Calculated properties

According to DFT-PBE, CdHg5S6 (Pm) (-2.25% biaxial strain in the (001) plane) has a volume per atom of 26 Å³/atom.

At the DFT-PBEsol level, InGaAl2P4 (P3m1, No. 156) (P3m1 ordering, 20% unlike pairs) shows a volume per atom of 22 Å³/atom.

At the AM05 level, Pt (platinum) shows a volume per atom of 15 Å³/atom. Measurements on it find a volume of 15.09 Å³/atom (diffraction).

At the PET-OMAD-S (machine-learned potential) level, Ba3Ca (Fm-3m, No. 225) shows a volume per atom of 53 Å³/atom.

At the DFT-PBEsol level, ZrCrN2 (P-3m1) (remark: not the ground state) shows a volume per atom of 10 Å³/atom.

At the DFT-PBE level, TlNbS3 (Pnma, No. 62) shows a volume per atom of 24 Å³/atom.

According to PET-OMat-S (machine-learned potential), CrReCo2P2 (Pmn21, No. 31) has a volume per atom of 12 Å³/atom.

At the PET-OMat-S (machine-learned potential) level, AgGaSeTe (I212121, No. 24) shows a volume per atom of 29 Å³/atom.

According to PET-MAD-S 1.6+D3(BJ) (machine-learned potential), HfSnTe2Se2 (C2, No. 5) has a volume per atom of 35 Å³/atom.

According to DFT (LDA), TlPbCl2Br (Pmma, No. 51) (P = 1.5 GPa) has a volume per atom of 31 Å³/atom.

According to GFN1-xTB (tight binding), B6N5P (R3, No. 146) (biaxially strained by -3.6% in the (0001) plane) has a volume per atom of 6 Å³/atom.

According to DFT-PBEsol, Co3Mn2S2 (R-3m) (-1.5% biaxial strain in the (0001) plane) has a volume per atom of 12 Å³/atom.